First-principles data

TiFe2NiO6 in Pc, No. 7; r²SCAN+U; largest site-resolved magnetic moment 3.93 Bohr magnetons; magnetisation μ0M 0.00 T; energy advantage of parallel spin alignment over the best alternative arrangement -123 meV per magnetic atom
Cr(NH2)3 in P63/m; r²SCAN+rVV10; largest site-resolved magnetic moment 2.41 Bohr magnetons; magnetisation μ0M 0.00 T; energy advantage of parallel spin alignment over the best alternative arrangement -103 meV per magnetic atom
Li5Fe2N4 in C2; r²SCAN+rVV10; largest site-resolved magnetic moment 3.12 Bohr magnetons; magnetisation μ0M 0.11 T; modulus of the electron spin polarization P(EF) 88 %; energy advantage of parallel spin alignment over the best alternative arrangement -550 meV per magnetic atom
Be2Ni3Mn in Cmmm, No. 65; r2SCAN meta-GGA; largest site-resolved magnetic moment 3.40 Bohr magnetons; magnetisation μ0M 0.97 T; modulus of the electron spin polarization P(EF) 14 %; energy advantage of parallel spin alignment over the best alternative arrangement 23 meV per magnetic atom
Ba2NiCoO6 in Pmma; r2SCAN meta-GGA (remark: the magnetic order is undecided); largest site-resolved magnetic moment 0.77 Bohr magnetons; magnetisation μ0M 0.09 T; modulus of the electron spin polarization P(EF) 100 %; energy advantage of parallel spin alignment over the best alternative arrangement 3 meV per magnetic atom
Eu2Sr2Sb2O in I4/mmm, No. 139; r²SCAN+rVV10 (remark: the magnetic order is undecided); largest site-resolved magnetic moment 6.64 Bohr magnetons; magnetisation μ0M 0.80 T; modulus of the electron spin polarization P(EF) 95 %; energy advantage of parallel spin alignment over the best alternative arrangement 0.0 meV per magnetic atom
Na2OsVO6 in R3; r²SCAN+U (remark: the magnetic order is undecided); largest site-resolved magnetic moment 1.20 Bohr magnetons; magnetisation μ0M 0.29 T; energy advantage of parallel spin alignment over the best alternative arrangement 0.0 meV per magnetic atom
BaV2O6H in P1, No. 1; r²SCAN+U; largest site-resolved magnetic moment 0.68 Bohr magnetons; magnetisation μ0M 0.00 T
MoHgNa2F4 in I4/m, No. 87; r²SCAN+U; largest site-resolved magnetic moment 2.03 Bohr magnetons; magnetisation μ0M 0.00 T; energy advantage of parallel spin alignment over the best alternative arrangement -286 meV per magnetic atom
VLa3As5 in P6_3/mcm, No. 193; DFT (PBE); largest site-resolved magnetic moment 1.04 Bohr magnetons; magnetisation μ0M 0.06 T; modulus of the electron spin polarization P(EF) 65 %; energy advantage of parallel spin alignment over the best alternative arrangement 3 meV per magnetic atom
CuGdO2 in R-3m, No. 166; DFT (PBE); largest site-resolved magnetic moment 6.79 Bohr magnetons; magnetisation μ0M 0.00 T; energy advantage of parallel spin alignment over the best alternative arrangement -6 meV per magnetic atom
KFeO2 in C2/c; r²SCAN+U; largest site-resolved magnetic moment 3.67 Bohr magnetons; magnetisation μ0M 0.00 T; energy advantage of parallel spin alignment over the best alternative arrangement -109.3 meV per magnetic atom [expt.: KFeO2 (Pbca): ordered moment = 3.91 μB (for Fe)]
MnPb8O in Cm; r2SCAN meta-GGA; largest site-resolved magnetic moment 3.89 Bohr magnetons; magnetisation μ0M 0.00 T; modulus of the electron spin polarization P(EF) 0.0 %; energy advantage of parallel spin alignment over the best alternative arrangement -141 meV per magnetic atom
Cr2Mn2NiSe6 in R3, No. 146; r2SCAN meta-GGA; largest site-resolved magnetic moment 4.24 Bohr magnetons; magnetisation μ0M 0.22 T; energy advantage of parallel spin alignment over the best alternative arrangement -11 meV per magnetic atom
Pt2NiFe2 in C2/m, No. 12; r2SCAN meta-GGA; largest site-resolved magnetic moment 3.25 Bohr magnetons; magnetisation μ0M 1.37 T; modulus of the electron spin polarization P(EF) 57 %; energy advantage of parallel spin alignment over the best alternative arrangement 79 meV per magnetic atom
OsNaO3 in P2_1/m, No. 11; r2SCAN meta-GGA; largest site-resolved magnetic moment 0.75 Bohr magnetons; magnetisation μ0M 0.00 T; energy advantage of parallel spin alignment over the best alternative arrangement -130 meV per magnetic atom [expt.: OsNaO3 (perovskite, Pnma): ordered moment = 1 μB (for Os)]